First-principles data

Ca2Rh3 (Immm) was studied in PET-OMat-S (machine-learned potential), where its Voigt–Reuss–Hill shear modulus equals 26.60 GPa, its Hill Young's modulus EH equals 72.39 GPa, its νH equals 0.361, its polycrystalline longitudinal sound velocity equals 4.405 km s⁻¹, its polycrystalline transverse sound velocity equals 2.057 km s⁻¹ and its θD from elastic constants equals 251.8 K.
Within LDA, MgHfN2 (R-3m, No. 166) ([0001] axis strained uniaxially by -0.5%) is found to have an energy relative to the unstrained structure of 0.306 meV per atom and a uniaxial stress (tension positive) of -1.821 GPa.
ScYN2 (Pmmn, No. 59) was studied in r2SCAN+rVV10 (remark: doubtful), where its CBM effective mass equals 0.22 m0.
Rb2K2CdP2 (R-3m, No. 166) was studied in PBEsol, where its harmonic average of the effective mass of holes over crystal directions equals 1.897 m0, its Voigt–Reuss–Hill shear modulus equals 7.88 GPa, its Hill Young's modulus EH equals 20.35 GPa, its C11 equals 28.56 GPa and its C12 equals 11.19 GPa.
AgAlO2 (I-42d) was studied in PBEsol, where its atomic volume equals 12.5 Å³/atom. Measurements on AgAlO2 (P63/mmc) find a volume of 11.09 Å³/atom (diffraction).
Within B3LYP, Zn3Se2Te (Imm2) is found to have a computed energy band gap of 2.01 eV.
SrZrF6 (Fm-3m, No. 225) was studied in r2SCAN (remark: doubtful), where its CBM effective mass equals 3.52 m0.
Within PBEsol, WC-type MoN is found to have a density of electronic states g(E) within roughly 0.2 eV on either side of the Fermi level of 0.532 states/eV per atom, an average Fermi velocity of 6.422 10⁵ m/s, a Voigt–Reuss–Hill shear modulus of 186.3 GPa, a Hill Young's modulus EH of 480.1 GPa, a C11 of 651.0 GPa and a C12 of 192.5 GPa. In experiments on MoN (P63mc), the shear modulus is 190 GPa (ultrasonic sound velocities).